Calculated properties

AgAl<sub>3</sub>Cu<sub>2</sub> (110) surface in P2/m, monoclinic, film 4.8 angstroms in thickness
functional: DFT (r2SCAN)
surface energy per unit area: 0.81 J m-2

Mg<sub>2</sub>N<sub>4</sub>SiSn (100) surface in I-4, tetragonal, film 7.1 angstroms in thickness
functional: DFT (PBEsol)
avg. NN distance r<sub>NN</sub>: 1.855 Å
extent of the slab's atomic coordinates along the surface normal: 6.357 Å
minimum atomic pair distance r<sub>min</sub>: 1.710 Å

CuO in P4<sub>2</sub>/mmc, tetragonal
functional: DFT (PBEsol)
cell volume per atom: 10.7 A^3/atom
experimental value: CuO (C2/c): volume = 10.13 Å³/atom (diffraction)

ZrVWC2 in R3m, (11-20) surface, 6.2 Å film
functional: DFT (r2SCAN)
density of states N(E) averaged over approximately E<sub>F</sub> ± 0.2 eV: 0.698 states/eV per atom

MoNbSe<sub>8</sub>W<sub>2</sub> in Pmm2, orthorhombic
functional: GFN1-xTB (tight binding)
density of states N(E) averaged over approximately E<sub>F</sub> ± 0.4 eV: 0.345 states/eV per atom

Ag<sub>3</sub>HgLi<sub>12</sub> in Pm-3m, cubic
functional: DFT (PBE)
crystallographic density D<sub>x</sub>: 3.727 g cm⁻³
avg. NN distance r<sub>NN</sub>: 2.795 Å
length of lattice vector a: 6.469 Å
average distance from Hg to its 8 nearest neighbors: 2.813 Å
average distance from Ag to its 8 nearest neighbors: 2.797 Å

ordered Sn<sub>0.25</sub>Si<sub>0.25</sub>Ge<sub>0.5</sub> (11-20) surface in P3m1, trigonal, H-terminated 6.2 Å slab
functional: DFT (PBE)
IP: 5.08 eV

C<sub>2</sub>SiZr in P3m1, trigonal, neutral missing Zr atom (site 1 of 3), 36-atom simulation cell, with respect to the elemental phases
functional: MACE-MPA-0 (machine-learned potential)
defect formation enthalpy ΔH<sub>f</sub>: 5.68 eV